{"compound": "Zr3TiP2Te4", "space_group": "Pm", "method": "r2SCAN+D3(BJ)", "electronic density of states near the Fermi level (within about 0.2 eV) [states/eV per atom]": 0.384}
{"compound": "CsHf2N3", "space_group": "P-3m1", "method": "PBEsol", "static dielectric constant ε0": 37.1}
{"compound": "Ge5SnS4Se2", "space_group": "P-3m1", "method": "r2SCAN", "mass density [g/cm³]": 5.000, "mean nearest-neighbor separation [Å]": 2.752, "lattice parameter a [Å]": 3.914, "cell parameter along the c axis [Å]": 19.23, "⟨d⟩ from the Ge site to its 6 NNs [Å]": 2.752}
{"compound": "CaPtLi2", "space_group": "P4/mmm", "system": "lattice parameters set to CaPtAu2 values", "method": "r2SCAN", "(ρλ)_c [10⁻¹⁶ Ω m²]": 9.499}
{"compound": "ZnSbI", "space_group": "Cmcm", "method": "LDA", "atomic volume [Å³ per atom]": 31.6}
{"compound": "Ag2SiO3", "space_group": "P2_1/c", "method": "r2SCAN", "me* [m_0]": 0.54}
{"compound": "IrO2", "space_group": "P4_2/mnm", "system": "uniaxial strain ∥ [100]: +2%, transverse dimensions constant", "measured": "unstrained IrO2 (rutile, P42/mnm): resistivity 35 μΩ cm (bulk)", "method": "PBEsol", "electrical resistivity at 300 K [uOhm cm]": 8.5}
{"compound": "Rb2Ba2BiSb", "space_group": "P-4m2", "method": "PET-MAD-S 1.6 (machine-learned potential)", "elastic stiffness coefficient c44 [GPa]": 8.00, "isotropic Poisson ratio (VRH)": 0.264, "polycrystalline P-wave velocity [km s⁻¹]": 2.670, "polycrystalline transverse sound velocity [km s⁻¹]": 1.512, "Debye temperature from elastic constants [K]": 135.6}
{"compound": "CuAl3", "space_group": "C2/c", "method": "r2SCAN", "electronic density of states near the Fermi level (within about 0.2 eV) [states/eV per atom]": 0.332}
{"compound": "Ta2W2Cu", "space_group": "I4/mmm", "method": "LDA (VWN)", "electronic density of states near the Fermi level (within about 0.2 eV) [states/eV per atom]": 0.631}
{"compound": "Au2SiSb", "space_group": "R3m", "method": "HSE06", "atomic volume [Å³ per atom]": 20.8}
{"compound": "L10 VPt", "method": "r2SCAN", "polycrystalline transverse sound velocity [km s⁻¹]": 3.198, "Debye temperature from elastic constants [K]": 439.0}
{"compound": "InAl2BP4", "space_group": "P3m1", "method": "r2SCAN", "softest optical mode frequency at q = 0 (negative if unstable) [cm⁻¹]": 59.78}
{"compound": "AuAg4", "space_group": "I4/m", "system": "at 2.5 GPa", "method": "PET-OMat-S (machine-learned potential)", "atomic volume [Å³ per atom]": 17.4}
{"compound": "TiPd2", "space_group": "I4/mmm", "system": "[001] axis strained uniaxially by -1%", "method": "PBEsol", "electronic density of states near the Fermi level (within about 0.2 eV) [states/eV per atom]": 0.705, "avg. Fermi velocity vF [10⁵ m/s]": 3.179, "E(ε) − E(0) [meV/atom]": 0.674, "σ (uniaxial, tension positive) [GPa]": -1.538}
{"compound": "BaSr", "space_group": "P-6m2", "method": "PET-OMat-S (machine-learned potential)", "atomic volume [Å³ per atom]": 59.0}
{"compound": "MgZnS2", "space_group": "R-3m", "method": "r2SCAN", "atomic volume [Å³ per atom]": 22.7}
{"compound": "In3AlAsSb3", "space_group": "P3m1", "method": "mBEEF", "electronic density of states near the Fermi level (within about 0.2 eV) [states/eV per atom]": 0.026}
{"compound": "CaHfGeO5", "space_group": "C2/c", "method": "PBEsol", "atomic volume [Å³ per atom]": 13.2}
{"compound": "K2TlTaSe4", "space_group": "I-42m", "system": "on the lattice of Rb2TlTaSe4", "method": "r2SCAN", "mean nearest-neighbor separation [Å]": 2.764, "⟨d⟩ from the K site to its 4 NNs [Å]": 3.424}
{"compound": "SrPb3O4", "space_group": "Pm", "method": "r2SCAN+rVV10", "remark": "doubtful: the cell and its end members may not have kept one structure", "excess enthalpy over a mechanical mixture of Pbcm PbO and Pbcm SrO [meV/atom]": 21.98}
{"compound": "Sc8LiMg3", "space_group": "Cm", "method": "PBEsol", "electronic density of states near the Fermi level (within about 0.4 eV) [states/eV per atom]": 1.297, "frequency of the highest optical mode at Γ in the computed cell [cm⁻¹]": 315.6, "excess enthalpy over a mechanical mixture of Cmcm Sc2Mg and Cmcm Sc2Li [meV/atom]": 3.197}
{"compound": "Ga8Sb5As3", "space_group": "I-4m2", "method": "PET-MAD-S 1.6+D3(BJ) (machine-learned potential)", "isotropic average of the lattice thermal conductivity tensor at 300 K [W/(m K)]": 21.65, "in-plane (⊥ c) lattice thermal conductivity at 300 K [W/(m K)]": 21.43, "c-axis κ_lat at 300 K [W/(m K)]": 22.10, "isotropic average of the lattice thermal conductivity tensor at 300 K in the absence of isotopic disorder [W/(m K)]": 22.02}
{"compound": "SiO2", "space_group": "C2", "system": "-0.8% biaxial strain in the (010) plane", "measured": "unstrained SiO2 (rutile (stishovite), P42/mnm): highest zone-centre phonon 967 cm⁻¹ (Raman scattering)", "method": "non-SCC DFTB (tight binding)", "remark": "without LO-TO splitting", "highest optical phonon frequency at Γ [cm⁻¹]": 1185}
{"compound": "Sr2BaPbS4", "space_group": "P2/m", "method": "PBEsol", "softest optical mode frequency at q = 0 (negative if unstable) [cm⁻¹]": 41.93, "direction-averaged optical dielectric constant": 6.079, "static refractive index n(0) averaged over directions": 2.466}
{"compound": "TiP-type ZrAs", "system": "under +1.8% shear between [11-20] and [0001]", "measured": "unstrained ZrAs (P63/mmc): band gap 0 eV (metallic, no gap)", "method": "HSE06", "calculated band gap [eV]": 0.00}
{"compound": "Cd4SSe2Te", "space_group": "Pmm2", "method": "mBEEF", "hole eff. mass (directional harmonic avg.) [m_0]": 0.295}
{"compound": "Ti6Ga2O", "space_group": "Fm-3m", "method": "HSE06", "atomic volume [Å³ per atom]": 14.6}
{"compound": "CrTiHfN3", "space_group": "Imm2", "method": "PBEsol+DMFT", "calculated band gap [eV]": 0.00}
{"compound": "TiPdSi", "space_group": "F-43m", "method": "PBEsol", "bulk modulus K [GPa]": 160}
{"compound": "ScNiSi", "space_group": "P-62m", "measured": "ScNiSi (Pnma): volume 14.81 Å³/atom (diffraction)", "method": "rev-vdW-DF2", "atomic volume [Å³ per atom]": 14.5}
{"compound": "CaZnO2", "space_group": "Cmcm", "method": "PBEsol", "hole eff. mass (directional harmonic avg.) [m_0]": 1.109}